According to r2SCAN meta-GGA, SnSr4Se2S3 [Imm2] has a cell volume per atom of 28.6 Å3/atom.

According to r2SCAN+rVV10, SnThLi3As3 [R-3m] has a cell volume per atom of 22.1 Å3/atom.

According to LAK, TiNiSn [F-43m] has a cell volume per atom of 18.0 Å3/atom. Experiment gives TiNiSn (F-43m) a volume of 17.47 Å³/atom (diffraction).

At the r2SCAN meta-GGA level, PbHfO3 [Pnma] shows a cell volume per atom of 13.9 Å3/atom. As measured, PbHfO3 (Pbam) has a volume of 14.12 Å³/atom (diffraction).

At the r2SCAN meta-GGA level, Cr8Se13 [C2/m] shows a cell volume per atom of 21.1 Å3/atom.

According to r2SCAN+rVV10, AuCs5I4 [C2/m] has a cell volume per atom of 45.2 Å3/atom.

At the r2SCAN meta-GGA level, VCuLi2O4 [Pmn21] shows a cell volume per atom of 10.8 Å3/atom.

According to r2SCAN+rVV10, ScSiTe [P4/nmm] has a cell volume per atom of 21.2 Å3/atom.

According to r2SCAN+D4, Hf5Sc3YGe8Se24 [Cm] has a cell volume per atom of 25.2 Å3/atom.

At the HSE06 hybrid DFT level, WLa2SrO7 [Cmcm] shows a cell volume per atom of 15.1 Å3/atom.

According to r2SCAN+rVV10, TiTlLi2CsO4 [P-1] has a cell volume per atom of 16.0 Å3/atom.

According to r2SCAN meta-GGA, Cs3BS3 [P21/c] has a cell volume per atom of 34.1 Å3/atom. When Cs3BS3 (P21/c) is measured, the volume is 33.02 Å³/atom (diffraction).